Calculated properties

## SiTe3S (Cm)
rev-vdW-DF2 results
crystal density: 5.276 g/cm3
nearest-neighbor distance averaged over all atoms: 2.601 Å
unit-cell parameter a: 13.17 Å
b-axis length: 3.914 Å
lattice parameter c: 11.76 Å
lattice parameter β (conventional cell): 113.1 deg

## cubic double perovskite CoO6Pb2Te
GGA-PBE results
remark: not the ground state
crystal density: 8.782 g/cm3
nearest-neighbor distance averaged over all atoms: 2.150 Å
unit-cell parameter a: 8.078 Å
average nearest-neighbor distance at the 6-coordinate Co site: 2.081 Å
measured: density 8.994 g/cm³ (cubic, single crystal, X-ray density from cell), a = 8.005 Å (diffraction)

## CdSSeZn (No. 160)
GGA-PBE results
crystal density: 4.860 g/cm3
nearest-neighbor distance averaged over all atoms: 2.437 Å
unit-cell parameter a: 4.115 Å
lattice parameter c: 20.19 Å
average nearest-neighbor distance at the 4-coordinate Zn site: 2.468 Å

## Hf2O6SnSr (No. 123)
GGA-PBEsol results
crystal density: 7.971 g/cm3
nearest-neighbor distance averaged over all atoms: 2.214 Å
unit-cell parameter a: 4.094 Å
lattice parameter c: 8.193 Å
average nearest-neighbor distance at the 12-coordinate Sn site: 2.915 Å